compound	space group	theory	density ρ [g/cm³]	avg. NN distance r$_{NN}$ [Å]	cell parameter a [Å]	unit-cell parameter c [Å]	average Se-site bond length (6 nearest neighbors) [Å]	experimental value
NaInSe2	R-3m	DFT (PBEsol)	5.153	2.824	3.973	20.91	2.885	a = 3.972, c = 20.89 Å (powder, X-ray diffraction)